First-principles data

When calcite-type GaBO3 (R-3c) is calculated with ensemble Monte Carlo (on r2SCAN's valleys corrected by HSE06), the peak electron drift velocity is 2.02 10⁷ cm/s, the field strength at which the electron drift velocity rises to 90% of its maximum is 860 kV/cm, the MC-simulated electron mobility μ_n along the applied field is 80 cm2/V·s, the average energy per electron in an electric field of 20 kV/cm is 0.041 eV, the average electron transit velocity for the first 50 nm traveled in a 20 kV/cm field is 0.14 10⁷ cm/s and the electron v_d (20 kV/cm) is 0.151 10⁷ cm/s.
When rhombohedral Zn₃CoFe₈O₁₆ (R3m) (gap: HSE06, wavelength: 365, period: 100, width: 30, height: 150) is calculated with r2SCAN+U with the gap of HSE06, with independent particles, the film n at 365 nm is 2.61 and the film k at 365 nm is 0.29.
When the orthorhombic Ca₂PtO₄ (201) surface (Cmmm) is calculated with r²SCAN, the ionisation energy is 4.17 eV.
We ran r2SCAN+rVV10 on tetragonal hexalithium disilicate (Li₆Si₂O₇) (P4̄2₁m) and found that its modulus of rigidity (G) is 62 GPa and its E is 151 GPa.
When trigonal TlFe₂Cl₆ (P3̄1m) is calculated with HSE06, the calculated bandgap energy is 1.43 eV.
When triclinic PbAu₂F₈ (P1̄) (temperature: 300, mass of: Pb, mass: 118.7) is calculated with Boltzmann equation in r2SCAN+rVV10, with Pb's mass set to 118.7, the orientation-averaged phonon thermal conductivity at 300 K from the Boltzmann transport equation using r²SCAN and a modified mass for one element is 2.16 W/m-K, the r2SCAN Boltzmann-transport lattice thermal conductivity κ_l along the best-conducting direction at 300 K after mass substitution on one element is 3.51 W/m-K, the smallest principal component of the lattice thermal conductivity tensor at 300 K from the Boltzmann transport equation with r²SCAN and a modified mass for one element is 1.05 W/m-K, the ratio of maximum to minimum directional lattice thermal conductivity at 300 K from the Boltzmann transport equation with r2SCAN and an altered atomic mass for one element is 3.35, the κ_lat (avg., isotopically pure, 300 K, r2SCAN-BTE, mass of one element modified) is 2.16 W/m-K and the r²SCAN BTE mode-averaged phonon linewidth normalized by frequency at 300 K with mass substitution on one element is 4.23 %.
We ran r²SCAN on the cubic Mg₃SnO (211) surface (Pm3̄m) and found that its ionisation energy is 3.48 eV.
We ran r²SCAN on AgCuZnSnSe4 (I-4) and found that its atomic volume is 24.6 Å³/atom.
When orthorhombic K₄NaTa₅O₁₅ (Pmm2) is calculated with r2SCANh, the high-frequency relative permittivity is 4.53, the min. optical phonon freq. (Γ point) is -31 cm⁻¹ and the highest phonon frequency at Γ with the non-analytical term correction is 932 cm⁻¹.
When GaAl2P3 (Cc) is calculated with HSE06, the calculated direct gap E_g^dir is 2.63 eV, the mass per unit volume is 2.93 g/cm3 and the formation energy with respect to competing phases is 3 meV atom⁻¹.
We ran G0W0 with spin-orbit coupling on SiSe2 (I-42d) and found that its calculated bandgap energy is 3.53 eV. Experiment gives SiSe2 (phase not stated) a band gap of 2.4 eV.
We ran HSEsol on LiSbS (P4/nmm) and found that its mass per unit volume is 4.00 g/cm3 and its formation energy with respect to competing phases is 44 meV atom⁻¹.
When chalcopyrite MgSnAs₂ is calculated with HSE06 with spin-orbit coupling where it matters, averaged at 300 K, over all directions, the HSE06 mean hole effective mass m_h* is 0.49 mₑ.
We ran r2SCAN+U on α-chromium sesquioxide and found that its modulus of rigidity (G) is 120 GPa and its E is 308 GPa. When it is measured, the shear modulus is 129 GPa and the Young's modulus is 276 GPa (probably elevated).
When the cubic NpPd₇ (110) surface (Fm3̄m) is calculated with PBEsol, the work function φ is 4.43 eV.
When the orthorhombic TaNbB (131) surface (Cmcm) is calculated with r2SCAN+rVV10, the E_surf is 3.34 J/m2.